First-principles data

## Cs2PbSnI6 (P4/mmm, #123)
PET-OMat-S (machine-learned potential) results
remark: without LO-TO splitting
highest optical phonon frequency at Γ: 110 cm⁻¹

## CsCl-type LiHg (Pm-3m)
r²SCAN results
remark: without LO-TO splitting
highest optical phonon frequency at Γ: 264 cm⁻¹

## Pb2TiHfO6 (P4/mmm, #123)
MACE-MPA-0 (machine-learned potential) results
remark: without LO-TO splitting
highest optical phonon frequency at Γ: 718 cm⁻¹

## ordered Ta0.5Nb0.5N (P3m1, #156)
PET-OMat-S (machine-learned potential) results
remark: without LO-TO splitting
highest optical phonon frequency at Γ: 673 cm⁻¹

## Sb6TeSe5 (P3m1, #156)
optB88-vdW results
remark: without LO-TO splitting
highest optical phonon frequency at Γ: 186 cm⁻¹

## CuInSSe (Pmm2, #25), [100] axis strained by -2.25%, remaining dimensions unchanged
MACE-MPA-0 (machine-learned potential) results
remark: without LO-TO splitting
highest optical phonon frequency at Γ: 274 cm⁻¹

## rock-salt ScN (Fm-3m)
PBE results
remark: without LO-TO splitting
highest optical phonon frequency at Γ: 289 cm⁻¹
experiment: ScN (Fm-3m): highest zone-centre phonon = 340.7 cm⁻¹ (film, spectroscopic ellipsometry)

## antiperovskite Ca3SnO (Pm-3m), +1.5% biaxial strain in the (001) plane
PBEsol results
remark: without LO-TO splitting
highest optical phonon frequency at Γ: 319 cm⁻¹

## Na2SiO3 (Cmc21, #36)
PBEsol results
remark: without LO-TO splitting
highest optical phonon frequency at Γ: 998 cm⁻¹

## ZrSn3S8 (R-3m, #166)
PBE results
remark: without LO-TO splitting
highest optical phonon frequency at Γ: 316 cm⁻¹

## Sr2HfTiO6 (C2/m)
MACE-MPA-0 (machine-learned potential) results
remark: without LO-TO splitting
highest optical phonon frequency at Γ: 793 cm⁻¹

## Os (P63/mmc, #194), +3% equibiaxial strain in (11-20)
LDA results
remark: without LO-TO splitting
highest optical phonon frequency at Γ: 179 cm⁻¹

## TiSiO4 (F-43m, #216)
SevenNet-l3i5 (machine-learned potential) results
remark: without LO-TO splitting
highest optical phonon frequency at Γ: 1031 cm⁻¹

## HfWO5 (I4mm, #107)
CHGNet 0.3.0 (machine-learned potential) results
remark: without LO-TO splitting
highest optical phonon frequency at Γ: 1001 cm⁻¹

## WZ AlAs
PBEsol results
remark: without LO-TO splitting
highest optical phonon frequency at Γ: 357 cm⁻¹
experiment: AlAs (zinc blende, F-43m): highest zone-centre phonon = 363 cm⁻¹ (Raman)

## Pb4GeCSn2 (Pm)
PBEsol results
remark: without LO-TO splitting
highest optical phonon frequency at Γ: 537 cm⁻¹

## CrFeHgZn (P4mm, #99)
SevenNet-0 (machine-learned potential) results
remark: not the ground state; without LO-TO splitting
highest optical phonon frequency at Γ: 193 cm⁻¹

## Sb2Te3, two-dimensional structure
PBEsol results
remark: without LO-TO splitting
highest optical phonon frequency at Γ: 177 cm⁻¹

## HfZr2TiSe8 (Pmm2)
MACE-MPA-0 (machine-learned potential) results
remark: without LO-TO splitting
highest optical phonon frequency at Γ: 197 cm⁻¹

## Sr2RuSnO6 (I4/m)
SevenNet-0 (machine-learned potential) results
remark: without LO-TO splitting
highest optical phonon frequency at Γ: 707 cm⁻¹

## AlVTe4 (I-4)
PBEsol results
remark: without LO-TO splitting
highest optical phonon frequency at Γ: 318 cm⁻¹

## K2CuBiBr6 (Fm-3m, #225), at a pressure of 2 GPa
RPBE results
remark: without LO-TO splitting
highest optical phonon frequency at Γ: 191 cm⁻¹

## GeSi5 (P2/m), at 2 GPa
SevenNet-0 (machine-learned potential) results
remark: without LO-TO splitting
highest optical phonon frequency at Γ: 413 cm⁻¹

## NdS (Fm-3m), -1.2% uniaxial strain along [001]
CHGNet 0.3.0 (machine-learned potential) results
remark: without LO-TO splitting
highest optical phonon frequency at Γ: 192 cm⁻¹

## MoCrB8 (C2/m, #12)
PET-OMat-S (machine-learned potential) results
remark: without LO-TO splitting
highest optical phonon frequency at Γ: 865 cm⁻¹

## Ga5AlP6 (C222, #21), +2.4% equibiaxial strain in (001)
PBEsol results
remark: without LO-TO splitting
highest optical phonon frequency at Γ: 429 cm⁻¹

## ScTaC2 (R-3m)
r²SCAN results
remark: without LO-TO splitting
highest optical phonon frequency at Γ: 725 cm⁻¹

## HfTaN2 (P-6m2), at 8 GPa
SevenNet-0 (machine-learned potential) results
remark: without LO-TO splitting
highest optical phonon frequency at Γ: 670 cm⁻¹

## Cs2PtBr6 (Fm-3m, #225), lattice parameters set to Cs2PtCl6 values
r²SCAN results
remark: without LO-TO splitting
highest optical phonon frequency at Γ: 233 cm⁻¹

## fluorite-type CoSi2, +1.6% equibiaxial strain in (110)
PBEsol results
remark: without LO-TO splitting
highest optical phonon frequency at Γ: 341 cm⁻¹

## SrHfSb6 (Cm, #8)
PET-MAD-S 1.6 (machine-learned potential) results
remark: without LO-TO splitting
highest optical phonon frequency at Γ: 193 cm⁻¹

## ScRu3C (Pm-3m, #221)
PBE results
remark: without LO-TO splitting
highest optical phonon frequency at Γ: 520 cm⁻¹